With r2SCAN, we obtain for GaRh₂Ta in I4/mmm, No. 139 a heat of formation of -0.72 eV per atom. Calculations on MgC2 in P42/mnm with r2SCAN yield a heat of formation of 0.31 eV per atom. In experiments on MgC2 (P42/mnm), the formation enthalpy is 87.85 kJ/mol (quoted from the NIST-JANAF tables). With r2SCAN, we obtain for CoFe₁₅P₆₄ in C2, No. 5 a heat of formation of -0.32 eV per atom. With r2SCAN+rVV10, we obtain for kesterite Ag₂SnTe₄Zn a heat of formation of -0.24 eV per atom. With r2SCANh, we obtain for Ga₁₅N₁₆Tl in Im3̄m, No. 229 a heat of formation of -0.06 eV per atom. Calculations on As₂O₅Pb₂ in P2₁/c, No. 14 with r2SCAN yield a heat of formation of -1.35 eV per atom. Calculations on SrRh2As2 in I4/mmm with r2SCAN yield a heat of formation of -0.89 eV per atom. With r2SCAN, we obtain for Tb2Ta2C3 in C2/m a heat of formation of -0.60 eV per atom. With r2SCAN, we obtain for SeZr₂ in Pnma, No. 62 a heat of formation of -1.04 eV per atom. Calculations on BiCsHgSe₃ in Cmcm, No. 63 with r2SCAN+rVV10 yield a heat of formation of -0.71 eV per atom. With r2SCAN, we obtain for Al₄Ge₂Mo₃ in C2, No. 5 a heat of formation of -0.25 eV per atom. With r2SCAN+rVV10, we obtain for B₆Nb₅ in Cmmm, No. 65 a heat of formation of -0.86 eV per atom. Calculations on La₂O₄Zn in Pnma, No. 62 with r2SCAN yield a heat of formation of -3.07 eV per atom. With r2SCAN, we obtain for AlC₃Ti₄ in P6₃/mmc, No. 194 a heat of formation of -0.91 eV per atom. With r2SCAN+U, we obtain for AgGaO₇V₂ in P1̄, No. 2 a heat of formation of -2.03 eV per atom. Calculations on LaNiAs in P63/mmc with r2SCAN+rVV10 yield a heat of formation of -1.19 eV per atom.